InGa₂As₃ (#8) by LDA → lattice constant a 7.053 Å, lattice constant b 12.21 Å, lattice constant c 4.070 Å
B2 RbBr, (110)-oriented surface, 11.5 Å film by PBE+D3 → ionization potential 5.28 eV
FeNi₄ (#12) by MACE-MPA-0 (machine-learned potential) → formation energy -0.03 eV/atom
cubic NiCr₂O₄, neutral point defect Cr(Ni), 28-atom cell, from the pure elements by PBEsol → formation energy -0.58 eV
InAl₂P₂As (#156), (112̄0)-oriented surface, 6.0 Å film by PBE0@PBE → ionization potential 6.25 eV
2H-WS₂ (#194), isolated sheet, 2 layers by LDA → ionization potential 5.59 eV [experiment: WS2 (R3m): ionisation energy 5.74 eV (film, 1 layer)]
ordered Al₀.₂₅Ga₀.₇₅N (#8), (010)-oriented surface, 6.4 Å film by PBE → electron affinity 3.92 eV
ordered Ge₀.₂₅Sn₀.₇₅ (#10), neutral point defect V(Ge), 32-atom cell by PBE+D3(BJ) → density of states within about 0.4 eV of the Fermi level 0.229 states/eV per atom